When V2Hf2Si3Ge [Pm, #6] (biaxially strained by +0.8% in the (001) plane) is calculated with SCAN, the average DOS within approximately ±0.2 eV of the Fermi level is 0.510 states/eV per atom.
When WTa [Cmmm, #65] is calculated with DFT-PBEsol, the average DOS within approximately ±0.2 eV of the Fermi level is 0.709 states/eV per atom and the average Fermi velocity is 6.643 10⁵ m/s.
When Ti3AuC [Pm-3m] is calculated with DFT-PBEsol, the average DOS within approximately ±0.2 eV of the Fermi level is 0.489 states/eV per atom, the arithmetic mean of the Voigt and Reuss shear moduli is 119.8 GPa, the VRH Young's modulus is 296.2 GPa, the elastic stiffness constant C11 is 397.2 GPa, the elastic stiffness constant C12 is 82.18 GPa and the elastic stiffness constant C44 is 99.61 GPa.
We ran optB88-vdW on SnSi7 [P3m1, #156] (biaxially strained by -1% in the (0001) plane) and found that its average DOS within approximately ±0.2 eV of the Fermi level is 0.097 states/eV per atom.
When TaWSi2C4 [P3m1] (-2.4% biaxial strain in the (0001) plane, other dimensions held) is calculated with DFT-PBE, the average DOS within approximately ±0.2 eV of the Fermi level is 0.420 states/eV per atom, the elastic strain energy is 22.09 meV per atom and the ⟨σ_∥⟩ (tension positive) is -12.63 GPa.
When NbTaC [P3m1, #156] (ε_[1-100] = +2%, uniaxial) is calculated with DFT-PBE, the average DOS within approximately ±0.2 eV of the Fermi level is 0.308 states/eV per atom and the average Fermi velocity is 3.229 10⁵ m/s.
We ran DFT-PBE on SnTe [P-6m2] and found that its average DOS within approximately ±0.2 eV of the Fermi level is 0.386 states/eV per atom and its average Fermi velocity is 6.472 10⁵ m/s.
When MoTiN [I-4m2, #119] is calculated with DFT-r2SCAN, the average DOS within approximately ±0.2 eV of the Fermi level is 0.469 states/eV per atom.
We ran DFT-PBE on Ge2SbGaTe5 [P3m1, #156] (ε_biax = +1.6% in the (0001) plane, all other strains zero) and found that its average DOS within approximately ±0.2 eV of the Fermi level is 0.258 states/eV per atom.
We ran LAK on ZnMn6GeC2 [P4/mmm, #123] and found that its average DOS within approximately ±0.2 eV of the Fermi level is 0.578 states/eV per atom, its DOS spin polarization near E_F is -4.43 % and its largest local magnetic moment (spin contribution) is 3.115 μ_B.
We ran DFT (LDA) on ZrMoGeSi3 [Amm2] (-0.75% uniaxial strain along [100]) and found that its average DOS within approximately ±0.2 eV of the Fermi level is 0.401 states/eV per atom.
We ran DFT-PBEsol on Sn2Au3Co3 [Pmm2, #25] (lattice parameters set to Co3Cu3Sn2 values) and found that its average DOS within approximately ±0.2 eV of the Fermi level is 0.770 states/eV per atom, its DOS spin polarization near E_F is -5.06 % and its largest local magnetic moment (spin contribution) is 0.136 μ_B.
When AlTi3B [Pm-3m, #221] (ε = -3.6% along [110], all other strain components zero) is calculated with revPBE, the average DOS within approximately ±0.2 eV of the Fermi level is 0.592 states/eV per atom.
When B2 MgAg [Pm-3m] (+1.5% biaxial strain in the (001) plane) is calculated with PW91, the average DOS within approximately ±0.2 eV of the Fermi level is 0.282 states/eV per atom, the average Fermi velocity is 12.55 10⁵ m/s, the elastic strain energy is 1.553 meV per atom and the ⟨σ_∥⟩ (tension positive) is 1.075 GPa.
When NiCrSe2 [P-3m1, #164] (ε_[1-100] = +1.6%, uniaxial) is calculated with WC, the average DOS within approximately ±0.2 eV of the Fermi level is 0.614 states/eV per atom, the DOS spin polarization near E_F is 53.75 % and the largest local magnetic moment (spin contribution) is 2.827 μ_B.
When B2 nickel monoaluminide [Pm-3m, #221] is calculated with DFT-PBE, the average DOS within approximately ±0.2 eV of the Fermi level is 0.427 states/eV per atom, the average Fermi velocity is 7.217 10⁵ m/s, the arithmetic mean of the Voigt and Reuss shear moduli is 70.98 GPa, the VRH Young's modulus is 185.6 GPa, the elastic stiffness constant C11 is 204.7 GPa and the elastic stiffness constant C12 is 138.6 GPa. Measurements on it find a shear modulus of 70 GPa (single crystal, aggregate average of measured single-crystal constants), a Young's modulus of 184 GPa (293 K), a C11 of 211.5 GPa (single crystal) and a C12 of 135.4 GPa (single crystal).
We ran r2SCAN+rVV10 on Ge3C [C2/m, #12] (biaxially strained by +1% in the (010) plane) and found that its average DOS within approximately ±0.2 eV of the Fermi level is 0.050 states/eV per atom.
When SiSn [Pm-3m, #221] is calculated with TPSS (remark: doubtful), the average DOS within approximately ±0.2 eV of the Fermi level is 0.526 states/eV per atom.
We ran DFT-PBEsol on NbVCN [P3m1, #156] and found that its average DOS within approximately ±0.2 eV of the Fermi level is 0.519 states/eV per atom and its average Fermi velocity is 3.624 10⁵ m/s.
We ran DFT-PBEsol on MnCo2Fe [Pmmm, #47] and found that its average DOS within approximately ±0.2 eV of the Fermi level is 1.281 states/eV per atom, its average Fermi velocity is 2.544 10⁵ m/s, its DOS spin polarization near E_F is 20.97 % and its largest local magnetic moment (spin contribution) is 1.873 μ_B.
We ran DFT-PBEsol on WSiGe2 [P-4m2, #115] and found that its average DOS within approximately ±0.2 eV of the Fermi level is 1.002 states/eV per atom, its average Fermi velocity is 3.056 10⁵ m/s, its polarization-averaged intraband plasma energy is 3.773 eV, its unscreened plasma energy in the basal plane is 3.876 eV, its Drude ħω_p (c-axis component) is 3.556 eV and its directionally averaged resistivity–mean free path product is 12.15 10⁻¹⁶ Ω m².
When RuZrSi2 [Pmn21, #31] is calculated with DFT-PBEsol, the average DOS within approximately ±0.2 eV of the Fermi level is 0.514 states/eV per atom.
We ran DFT-PBE on stannite Cu2MnSnS4 [I-42m] and found that its average DOS within approximately ±0.2 eV of the Fermi level is 0.116 states/eV per atom, its DOS spin polarization near E_F is 18.31 % and its largest local magnetic moment (spin contribution) is 4.115 μ_B. Experimentally, Cu2MnSnS4 (I-42m) has an ordered moment of 4.28 μB (single crystal, for Mn, 2 K, single-crystal neutron diffraction).
When Al5CuNi2Ru2 [P2/m, #10] (ε_[001] = +2.4%, uniaxial) is calculated with DFT-PBE, the average DOS within approximately ±0.2 eV of the Fermi level is 0.342 states/eV per atom.